KSrBr3 (Cmcm) was studied in WC, where its calculated band gap equals 4.21 eV.

Within DFT-HSE06, the (100) surface of Na2ZnSiSe4 (I-4) (10.0 Å film) is found to have a calculated band gap of 3.24 eV.

A (11-20) slab of PdScSi (about 11 Å thick (on the ordered crystal's own axes), with Ag for the outermost Pd) was studied in DFT-HSE06, where its calculated band gap equals 0.00 eV.

Within r²SCAN-L, BeCdHgTe3(0 1 0) (Cm) (10.9 Å film) is found to have a calculated band gap of 1.54 eV.

In2PdZr (P4/mmm) was studied in DFT-PBEsol, where its calculated band gap equals 0.00 eV.

Within r²SCANh, Bi4SSe3Te2 (Cm) is found to have a calculated band gap of 1.21 eV.

AsBa2H (P4/nmm) was studied in DFT-HSE06, where its calculated band gap equals 1.31 eV.

Within HSEsol, a (010) slab of AlCaNi (about 8 Å thick (on the ordered crystal's own axes), with Pd for the outermost Ni) is found to have a calculated band gap of 0.00 eV.

Ge2MnNiSr (I-4m2) was studied in DFT-PBEsol, where its calculated band gap equals 0.00 eV.

Within PBEsol+DMFT, MnBeTe2 (Cm) (remark: not the ground state) is found to have a calculated band gap of 2.52 eV.

Within DFT-HSE06, Be2MgN2(10-11) (P-3m1) (9.1 Å film) is found to have a calculated band gap of 3.72 eV.

Within MS0, SrLa2S2F4 (I4/mmm) is found to have a calculated band gap of 2.38 eV.

When bulk BiISe (Pnma) is measured, the band gap is 1.31 eV (single crystal, optical measurement). Within HSE12, a two-dimensional structure of BiISe (P21/m) (1 layer) is found to have a calculated band gap of 2.38 eV.

Within PBEsol+DMFT, AuCuNi2 (P4mm) is found to have a calculated band gap of 0.00 eV.

Within r²SCAN+rVV10, As2Ge2Sr (R-3m) is found to have a calculated band gap of 0.00 eV.

Within DFT-HSE06, Pt3SSe3Te2(0 1 0) (Cm) (3.9 Å film) is found to have a calculated band gap of 1.12 eV.

A (010) slab of Ni2SbSn (about 10 Å thick (on the ordered crystal's own axes), with In for the outermost Sn) was studied in DFT (LDA), where its calculated band gap equals 0.00 eV.

ordered Sn0.25Si0.25Ge0.5(0 1 0) (Pmc21) (21.3 Å film, hydrogen-capped) was studied in DFT-r2SCAN, where its calculated band gap equals 0.38 eV.

AsS2Sb3Sn4Te8 (Cm) was studied in GW (G0W0 from PBE), where its calculated band gap equals 0.18 eV.

Within PBEsol+DMFT, Fe13Co2Ir (P4/mmm) is found to have a calculated band gap of 0.00 eV.

Ca2In2NSr2 (I41/amd) was studied in DFT-HSE06, where its calculated band gap equals 0.00 eV.

CuRu4Ti5 (P4/m) was studied in DFT-HSE06, where its calculated band gap equals 0.00 eV.

AlLa2Pd6 (P-3m1) was studied in HSE12s, where its calculated band gap equals 0.00 eV.

Within PBEsol+DMFT, Co2ScZr (Fm-3m) is found to have a calculated band gap of 0.00 eV.